compound & symmetry & case & expt. & method & result \\
\hline
AlZr$_{3}$Ti$_{2}$ & P4/mmm, no. 123 & - & - & DFT (PBEsol) & DOS within ~0.2 eV of E$_{F}$ 1.300 states/eV per atom; Hill-averaged shear modulus G$_{H}$ 39.27 GPa; Young's modulus (Voigt–Reuss–Hill average) 104.7 GPa; elastic stiffness coefficient c$_{11}$ 164.7 GPa; elastic stiffness coefficient c$_{12}$ 56.82 GPa; elastic stiffness coefficient c$_{13}$ 91.73 GPa \\
In$_{5}$P$_{2}$AsN$_{2}$ & R3m, no. 160 & - & - & MACE-MPA-0 (machine-learned potential) & minimum optical phonon frequency ω$_{min}$ at the Γ point (imaginary modes negative) 34.81 1/cm \\
Pt$_{2}$CuGa & P4/mmm, no. 123 & - & - & PET-OMat-S (machine-learned potential) & minimum optical phonon frequency ω$_{min}$ at the Γ point (imaginary modes negative) 75.63 1/cm \\
post-perovskite CaSnO$_{3}$ & - & under uniaxial strain of -1% in the [100] direction & unstrained CaSnO3 (Pm-3m): volume 10.97 Å³/atom (diffraction) & r²SCAN+D3(BJ)-ATM & volume per atom 12.0 Å³/atom \\